Computed values

Compound & Space group & Case & Method & Remark & Result & measured \\
\hline
MgSiO3 post-perovskite & Cmcm & -2% uniaxial strain along [010] & PBEsol & without LO-TO splitting & highest zone-center phonon 807 cm⁻¹ & unstrained MgSiO3 (R-3): highest zone-centre phonon = 802 cm⁻¹ (powder, 293 K, Raman spectroscopy) \\
rock-salt gallium monophosphide & Fm$\bar{3}$m, cubic & - & HSE06 & doubtful: it includes the strain energy of another functional's geometry & energy relative to the zinc blende structure 520.8 meV/atom & - \\
Bi$_2$F$_8$Zn & C2/m, monoclinic & - & WC & without LO-TO splitting & highest zone-center phonon 534 cm⁻¹ & - \\
CdS$_3$Te$_2$Zn$_4$ & R3m, rhombohedral & at 2 GPa & r2SCAN & - & theoretical band gap 0.86 eV & - \\
CuAl2-type iron digermanide & - & -1.6% uniaxial strain along [001] & PBEsol & - & lowest optical phonon at the zone centre (negative if imaginary) 148.4 cm⁻¹ & - \\
AgMgNaS$_4$Sn & I$\bar{4}$, tetragonal & - & vdW-DF-cx & - & formation energy -0.88 eV per atom & - \\
RbLi2AsBr6 & R-3 & - & SCAN+rVV10 & - & theoretical smallest direct gap 3.507 eV & - \\
Pb4MgSe2Te3 & R3m & - & HSE06 & - & theoretical smallest direct gap 1.098 eV & - \\
AuCrS2 & R-3m & +1% biaxial strain parallel to (10-10) & HSE06 & - & highest zone-centre vibration of the computed cell 431.4 cm⁻¹; largest spin moment on one atom 2.975 μB; energy relative to the unstrained cell 2.736 meV/atom; mean in-plane stress, positive in tension 2.227 GPa & - \\
Re$_5$V$_3$ & P4/mmm, tetragonal & - & OFR2 & - & volume 13.9 Å³ per atom & - \\
KScTe$_2$ & P6$_3$/mmc, hexagonal & on the lattice of RbScTe2 & PBEsol & doubtful & mean electronic relative permittivity 8.456; long-wavelength refractive index (mean over directions) 2.908 & - \\
AgLaNiZn & R3m, rhombohedral & - & r2SCAN & - & formation energy -0.25 eV per atom & - \\
FLu$_2$NSe & C2/m, monoclinic & - & r2SCAN & - & mean distance from Lu to its 3 nearest neighbours 2.244 Å & - \\
BPt$_2$ & P6$_3$/mmc, hexagonal & +0.75% biaxial strain in the (0001) plane & OFR2 & - & density of states within about 0.2 eV of the Fermi level 0.562 states/eV per atom; energy relative to the unstrained cell 1.348 meV/atom; mean in-plane stress, positive in tension 2.349 GPa & - \\
AlAs$_4$In$_3$ & P3m1, trigonal & +1.5% biaxial strain in the (0001) plane, other dimensions held & HSE06 & - & lowest optical phonon at the zone centre (negative if imaginary) 40.02 cm⁻¹ & - \\
Ge$_2$O$_6$Ti & P$\bar{3}$1m, trigonal & on the lattice of ZrGe2O6 & r2SCAN & - & lowest optical phonon at the zone centre (negative if imaginary) -156.2 cm⁻¹; mean electronic relative permittivity 5.742; long-wavelength refractive index (mean over directions) 2.396; birefringence (extraordinary less ordinary index) 0.192 & - \\
Ca$_3$O$_6$Se & R$\bar{3}$, rhombohedral & - & PBEsol & without LO-TO splitting & highest zone-center phonon 716 cm⁻¹ & - \\
wurtzite aluminum monophosphide & - & +1.6% biaxial strain in the (0001) plane, other dimensions held & r2SCAN & - & energy relative to the unstrained cell 7.180 meV/atom; mean in-plane stress, positive in tension 3.405 GPa & - \\
Ga$_5$Sb$_3$Se$_3$ & Pmm2, orthorhombic & on the lattice of Al5Sb3Se3 & PBE0 & - & theoretical band gap 1.37 eV & - \\
Ag$_2$S$_3$Si & Cc, monoclinic & - & HSE06 & - & theoretical smallest direct gap 2.471 eV & - \\
PtRh$_3$ & Pm$\bar{3}$m, cubic & - & SCAN & - & density of states within about 0.2 eV of the Fermi level 1.382 states/eV per atom; mean Fermi velocity 4.643 10⁵ m/s; energy relative to the I4/mmm structure 6.30 meV/atom & - \\
iron monosulfide & P4/nmm, tetragonal & +2% uniaxial strain along [100] & rVV10 & - & lowest optical phonon at the zone centre (negative if imaginary) 238.8 cm⁻¹ & - \\
In7N2P4As & R3m & - & HISS & - & theoretical band gap 0.00 eV & - \\
Ta2CoRu5 & I4/mmm & - & PET-OMat-S (machine-learned potential) & - & formation energy -0.17 eV per atom & - \\
FrTl2NbS4 & I-42m & -1.6% uniaxial strain along [110] & r2SCAN & - & mean transverse strain 0.751 % & - \\
Be$_5$Sc & P6/mmm, hexagonal & - & PBEsol+SOC & - & volume 10.2 Å³ per atom & - \\
Al$_2$Ca$_2$MgSe$_6$ & P1, triclinic & - & optB86b-vdW & doubtful: it includes the strain energy of another functional's geometry & energy of mixing from Mg3Al2Se6 and Ca3Al2Se6 in the R3 structure 38.55 meV/atom & - \\
tantalum monosulfide & P$\bar{6}$m2, hexagonal & - & HSE12 & - & theoretical band gap 0.00 eV & - \\
rock-salt zinc monoxide & Fm$\bar{3}$m, cubic & - & PBEsol on HSE06 bands with spin–orbit coupling & - & electron mobility at 300 K (mean over directions) 409.9 cm²/(V s); electron mobility at 300 K (in the strained plane, on average) 409.9 cm²/(V s); electron mobility at 300 K (normal to the strained plane) 409.9 cm²/(V s) & ZnO (zincite, P63mc): electron mobility = 200 cm²/(V s) (lattice mobility) \\
NiCuAl2 & Cm & - & PBEsol & - & Poisson's ratio (Hill average) 0.306; longitudinal speed of sound in a polycrystal 6.319 km/s; transverse speed of sound in a polycrystal 3.339 km/s; elastic Debye temperature 479.8 K & - \\
tantalum digermanide & P4/nmm, tetragonal & - & PET-OMAD-S (machine-learned potential) & - & volume 16.6 Å³ per atom & TaGe2 (P6222): volume = 15.79 Å³/atom (diffraction) \\
CaF2-type Ga$_2$Pt & - & -1% uniaxial strain along [001] & PBEsol & - & resistivity times mean free path, ρλ (in the basal plane) 7.932 10⁻¹⁶ Ω m²; resistivity times mean free path, ρλ (along c) 8.376 10⁻¹⁶ Ω m²; energy relative to the unstrained cell 0.250 meV/atom; uniaxial stress, positive in tension -0.475 GPa & - \\